crystal, space group, case, theory, remark, highest zone-center phonon frequency [cm-1], observed
wurtzite Si0.5Ge0.5, -, -3.6% uniaxial strain along [0001], DFT-LDA, doubtful; without LO-TO splitting, 431, "Si0.5Ge0.5 (diamond-type random alloy, Fd-3m): highest zone-centre phonon = 490 cm⁻¹ (film, 300 K, Raman scattering)"
AuCl4Cu3, I4/mmm, -, GFN1-xTB (tight binding), without LO-TO splitting, 253, -
cubic perovskite cesium magnesium fluoride, -, -, DFT (PBEsol), without LO-TO splitting, 305, -
LuMg, Pm-3m, -, PET-OMAD-S (machine-learned potential), without LO-TO splitting, 224, -
CdMg3S3Se3Zn2, P31m, -, DFT (PBEsol), without LO-TO splitting, 342, -
LaRu3Si2, P6/mmm, at 4 GPa, DFT (PBE), without LO-TO splitting, 426, -
Pd4PtRuSi3, Pm, -, SevenNet-0 (machine-learned potential), without LO-TO splitting, 341, -
PbAl2HfO6, P4/mmm, at 6 GPa, DFT (PBE), without LO-TO splitting, 855, -
fluorite-type cobalt disilicide, Fm-3m, +3% shear strain between [001] and [110], DFT-LDA, without LO-TO splitting, 356, -
HfVO4, P21, -, CHGNet 0.3.0 (machine-learned potential), doubtful: it relaxed to a cell whose proportions differ from the given one's by over 8%; without LO-TO splitting, 695, -
GeO8Si2Zr, P-1, -, DFT (PBEsol), without LO-TO splitting, 843, -
Co3Li4O8Ta, R-3m, -, MACE-MPA-0 (machine-learned potential), without LO-TO splitting, 683, -
ordered Mg0.5Hg0.5Se0.5Te0.5, R3m, -, r2SCAN meta-GGA, without LO-TO splitting, 244, -
FeNiPdRh, Pmmm, -, DFT (PBE), without LO-TO splitting, 236, -
AuZr2, I4/mmm, -, r2SCAN meta-GGA, without LO-TO splitting, 217, -
InSbSeTe2, R3m, -, PET-OMat-S+D3(BJ) (machine-learned potential), without LO-TO splitting, 173, -
CaF2-type nickel disilicide, -, +1.5% uniaxial strain along [001], DFT-LDA, without LO-TO splitting, 342, -
molybdenum disulphide, -, "sheet, +3% uniaxial strain along a shortest lattice vector", PET-OMat-S (machine-learned potential), without LO-TO splitting, 455, -
Ti2YScO6, P3m1, -, MACE-MPA-0 (machine-learned potential), without LO-TO splitting, 489, -
carbon, Fmmm, +4.5% shear strain between [010] and [001], rVV10, without LO-TO splitting, 1543, "C (Fmmm): highest zone-centre phonon = 1584 cm⁻¹ (nanostructure, Raman)"
C2HfSiTa2, P-3m1, -, MACE-MPA-0 (machine-learned potential), without LO-TO splitting, 531, -
ThSi, P63/mmc, -, PET-OMat-S (machine-learned potential), without LO-TO splitting, 250, -
Ge2SiTa, P-4m2, -, PET-OMat-S (machine-learned potential), without LO-TO splitting, 324, -
WGa4, Immm, -, PET-OMat-S (machine-learned potential), without LO-TO splitting, 299, -